Computed values

SnCuO2 in Pm by rev-vdW-DF2 => average volume per atom 14 Å³/atom
Au in Fm-3m, -0.8% biaxial strain in the (001) plane by PET-OMAD-S (machine-learned potential) => average volume per atom 17 Å³/atom [expt.: unstrained Au (Fm-3m): volume 16.96 Å³/atom (diffraction)]
4H-SiC, +3% (0001) biaxial strain by MACE-MPA-0 (machine-learned potential) => average volume per atom 11 Å³/atom [expt.: unstrained SiC (24-layer polytype, R3m): volume 10.37 Å³/atom (diffraction)]
GaNaTe2 in I4/mcm, at p = 1 GPa by PBE+D3(BJ) => average volume per atom 26 Å³/atom
NiPtK4H4 in P4/mmm, -2% strain applied along the [110] axis by GGA-PBEsol => average volume per atom 19 Å³/atom
In3AlSb4 in Cm, +2% biaxial strain in the (010) plane by PET-OMat-S+D3(BJ) (machine-learned potential) => average volume per atom 34 Å³/atom
In in Im-3m by PET-OMat-S (machine-learned potential) => average volume per atom 28 Å³/atom [expt.: In (I4/mmm): volume 26.14 Å³/atom (diffraction)]
Al2CuTi3 in P2/m by LDA => average volume per atom 15 Å³/atom